Computed values

PBEsol gives RhCo$_2$ intermetallic (C2/m) (under uniaxial strain of -3% in the [010] direction) a volume of 11.4 Å³ per atom.

PBEsol gives RuPt intermetallic (P4/mmm) a volume of 14.1 Å³ per atom.

LDA gives InAlPAs (R3m) a volume of 23.4 Å³ per atom.

PBEsol gives RuIrNi (I4mm) a volume of 12.7 Å³ per atom.

PBE gives the lanthanum indium tin silicide La$_4$InSnSi$_4$ (P4/m) a volume of 25.5 Å³ per atom.

MACE-MPA-0 (machine-learned potential) gives NbTaAl$_2$Pb$_4$O$_{12}$ (I4/mmm) a volume of 12.8 Å³ per atom.

PET-OMAD-S+D3(BJ) (machine-learned potential) gives the barium lead tin oxide BaPbSn$_2$O$_6$ (Amm2) (-1% isotropic strain within the (001) plane) a volume of 13.4 Å³ per atom.

PBE+D3(BJ) gives the tungsten tantalum sulfide WTaS$_4$ (P2/m) a volume of 17.9 Å³ per atom.

PBEsol gives the tungsten zirconium silicide W$_3$Zr$_2$Si$_4$ (C2/m) a volume of 15.6 Å³ per atom.

SevenNet-0 (machine-learned potential) gives Ag$_4$In$_2$Cl$_5$Br (P3m1) (-1% isotropic strain within the (10$\bar{1}$0) plane) a volume of 32.0 Å³ per atom.

PBE gives the titanium niobium germanide TiNbGe$_2$ (Cmmm) (at a pressure of 10 GPa) a volume of 15.6 Å³ per atom.

MACE-MPA-0 (machine-learned potential) gives Tl2As2SnS6 (P-3) a volume of 27.2 Å³ per atom. In the lab, Tl2As2SnS6 (P-3) shows a volume of 25.17 Å³/atom (diffraction).

PBE predicts that ScAlIn2O6 (R3) (-4.5% uniaxial strain along [0001]) has a volume of 11.4 Å³ per atom.

PET-MAD-S 1.6 (machine-learned potential) predicts that Al$_2$AsSb (P$\bar{4}$m2) (under uniaxial strain of +2% in the [110] direction) has a volume of 26.3 Å³ per atom.

PBE+D3 gives the copper aluminum telluride CuAlTe$_2$ (Amm2) a volume of 25.0 Å³ per atom.

vdW-DF-cx predicts that Pd$_2$AuLi intermetallic (Fm$\bar{3}$m) has a volume of 15.1 Å³ per atom.